Ti$_{2}$O (dititanium oxide) (space group P4$_{2}$/mnm, #136) by HSE06 hybrid DFT => mean density of states in a window of roughly ±0.2 eV centred on E$_{F}$ 0.421 states/eV per atom
Na$_{3}$P (sodium phosphide) (space group P6/mmm, #191) by r2SCAN meta-GGA => mean atomic volume 30.4 Å^3/atom [lab value: Na3P (P63/mmc): volume = 23.32 Å³/atom (165 K, diffraction)]
AgCuCl6 (space group P312) by DFT-LDA => formation enthalpy -0.46 eV/atom
Hf$_{3}$Se$_{4}$Te$_{2}$ (space group C2/m, #12), -4.5% biaxial strain in the (100) plane by r2SCAN+D3(BJ) => unit-cell parameter a 15.69 Å, lattice constant b 3.659 Å, lattice parameter c 8.745 Å, volumetric mass density 7.628 g/cc, mean nearest-neighbour (NN) spacing 2.688 Å, minimum first-shell coordination distance d$_{min}$ of Se 2.635 Å
Ti2VGeSi5 (space group C2) by PET-MAD-S 1.6 (machine-learned potential) => lowest ω$_{opt}$(Γ) (< 0 if imaginary) 139.2 1/cm
TiRu5Si4 (space group P4/mmm) by MACE-MPA-0 (machine-learned potential) => formation enthalpy -0.68 eV/atom
CsK$_{2}$Au$_{3}$Bi$_{2}$ (space group R-3m, #166) by HSE06 hybrid DFT => mean atomic volume 34.1 Å^3/atom
t-hafnia, +4.5% uniaxial strain along [001], other dimensions held by DD-RSH-CAM => computed bandgap 7.44 eV [lab value: unstrained HfO2 (phase not stated): band gap = 5.65 eV (indirect)]
YIr$_{2}$B$_{2}$ (space group Fddd, #70) by HSE06 hybrid DFT => mean atomic volume 14.4 Å^3/atom [lab value: volume = 14.40 Å³/atom (diffraction)]
ordered Ga$_{1.5}$Al$_{0.5}$O$_{3}$ (space group R-3, #148) by HSE06 hybrid DFT => Γ-point frequency of the computational cell's topmost phonon branch 772.4 1/cm
ZrAuAl (space group P-6m2, #187) by r2SCAN+SOC => mean atomic volume 18.6 Å^3/atom
In2GaAlP3Sb (space group Cm) by r2SCAN meta-GGA => formation enthalpy -0.37 eV/atom